Mn3 Pb1 in P6_3/mmc by MACE-MPA-0 (machine-learned potential) -> cell volume per atom 15 A^3/atom
Au1 Ir3 in R-3m, (0001) in-plane biaxial strain of +1% by SevenNet-0 (machine-learned potential) -> cell volume per atom 15 A^3/atom
ordered MgS0.6Se0.4 in Cm, (001) in-plane biaxial strain of +1.2% by GGA-PBEsol -> cell volume per atom 24 A^3/atom
Pt1 S6 Sn1 Ti1 in R3, (0001) in-plane biaxial strain of -1.2% by rVV10 -> cell volume per atom 21 A^3/atom
VCo in Cmmm by r²SCAN -> cell volume per atom 11 A^3/atom
Cu1 Y1 Zr2 in P4mm by HSE -> cell volume per atom 23 A^3/atom
Al3 Au1 Zr2 in R-3m by r²SCAN -> cell volume per atom 18 A^3/atom
As2 Ir2 Sr1 in I4/mmm by SCAN -> cell volume per atom 20 A^3/atom
Co2 Pd3 Pt3 in Fmmm by PET-OMat-S (machine-learned potential) -> cell volume per atom 14 A^3/atom
chalcopyrite BeSnAs2 by PET-OMAD-S (machine-learned potential) -> cell volume per atom 22 A^3/atom
NaCl-type InAs by LAK -> cell volume per atom 24 A^3/atom [experimental value: InAs (F-43m): volume = 27.79 Å³/atom (diffraction)]
Ca1 H6 Ir1 Li1 in F-43m by DFT-LDA -> cell volume per atom 9 A^3/atom